First-principles data

[r²SCAN] spinel Hf3N4: mean on site force constant (Hf) = 310 N/m, mean on site force constant (N) = 233 N/m
[r2SCAN+rVV10] Rb2TeSe4 (space group C2/m), at 300 kelvin: median speed (heat carriers along the best direction) = 1.2 km/s, median lifetime (heat carriers along the best direction) = 5.0 ps
[r2SCAN with spin–orbit coupling] Sn4Te3Se (space group Cmmm), electrons (remark: The undoped crystal's own electrons and holes change the coefficient by 10 μV/K or more up to 10¹⁹ per cm³ at 300 K, up to 10²⁰ at 600 K and up to 10²⁰ at 900 K, and the second set's often at heavier doping and lower temperature too. Those values, of which some even have their sign reversed, hang on the overlap, and on giving electrons and holes the same relaxation time. r2SCAN can close a real gap. HSE06 gives these bands no gap): Seebeck coefficient at 300 K (doping 1e+18 per cm³) = -43 μV/K, Seebeck coefficient at 300 K (doping 1e+19 per cm³) = -91 μV/K, Seebeck coefficient at 300 K (doping 1e+20 per cm³) = -59 μV/K, Seebeck coefficient at 300 K (doping 1e+21 per cm³) = -48 μV/K
[r²SCAN] Sr2Zn2As3 (space group C2/m): highest phonon frequency = 241 cm-1, mean phonon frequency = 132 cm-1, Debye temperature of the mean phonon frequency = 254 K, widest phonon gap = 12 cm-1, zero point energy = 24.6 meV/atom, isochoric specific heat at 298 K = 0.317 J/(g K)
[r²SCAN] ScYS3 (space group Pnma), at 300 kelvin: lattice thermal conductivity within one 100 nm grain (a) = 1.1 W/(m K), lattice thermal conductivity within one 100 nm grain (b) = 3.3 W/(m K), lattice thermal conductivity within one 100 nm grain (c) = 1.4 W/(m K)
[r²SCAN] D019 AlTi3: thermal expansion at 300 K (a) = 9.0 ppm/K, thermal expansion at 300 K (b) = 9.0 ppm/K, thermal expansion at 300 K (c) = 6.9 ppm/K; vs measured: linear thermal expansion coefficient = 12 10⁻⁶/K (D0_19), linear thermal expansion coefficient = 12 10⁻⁶/K (296 to 1273 K)
[r²SCAN] VNa3OS3 (space group Cmc21): volume = 21.0 Å³ per atom; vs measured: volume = 21.18 Å³/atom (diffraction)
[HSE06 with spin–orbit coupling] CaPO3F·2H2O (space group P-1), electrons: Seebeck coefficient at 600 K (doping 1e+18 per cm³) = -500 μV/K, Seebeck coefficient at 600 K (doping 1e+19 per cm³) = -304 μV/K, Seebeck coefficient at 600 K (doping 1e+20 per cm³) = -129 μV/K
[r²SCAN] AuAgBa4O6 (space group Cmcm): volume = 18.3 Å³ per atom; vs measured: volume = 18.22 Å³/atom (diffraction)
[r²SCAN] Lu6BaGe7O24 (space group P21/m): formation energy = -2.78 eV per atom
[r²SCAN] TiCa6O8 (space group Fm-3m): highest phonon frequency = 614 cm-1, highest longitudinal phonon frequency at gamma = 614 cm-1, mean phonon frequency = 321 cm-1, Debye temperature of the mean phonon frequency = 616 K, widest phonon gap = 0 cm-1, zero point energy = 59.7 meV/atom
[r²SCAN] HfCa2O4 (space group Pbam), at 300 kelvin: frequency below which heat is carried in 100 nm grains (50%) = 114 cm-1, frequency below which heat is carried in 100 nm grains (90%) = 294 cm-1
[r²SCAN] CuErSb2 (space group P4/nmm): root mean square Fermi speed = 0.87 ×10⁶ m/s, coupling weighted logarithmic mean phonon energy = 9.0 meV, coupling weighted root mean square phonon energy = 12 meV, lambda times mean square phonon energy = 61 meV², phonon energy below which half of lambda lies = 11 meV, highest phonon energy = 22 meV
[r2SCAN with spin–orbit coupling] WLa6O12 (space group R-3), free carriers (electrons) (remark: The electrons are so heavy that they may hop rather than move in bands, which the calculation assumes): Seebeck coefficient at 300 K (doping 1e+18 per cm³) = -757 μV/K, Seebeck coefficient at 300 K (doping 1e+19 per cm³) = -558 μV/K, Seebeck coefficient at 300 K (doping 1e+20 per cm³) = -359 μV/K, Seebeck coefficient at 300 K (doping 1e+21 per cm³) = -151 μV/K
[r2SCAN+rVV10] ScPSe2S2 (space group P-1), at 300 kelvin: frequency below which heat is carried in 100 nm grains (50%) = 41 cm-1, frequency below which heat is carried in 100 nm grains (90%) = 141 cm-1
[HSE] RhSbS (space group P213): electronic permittivity = 15.6, refractive index = 3.95, birefringence = 0.000, reflectance below the gap = 0.355, electronic polarisability = 11.1 Å³ per formula unit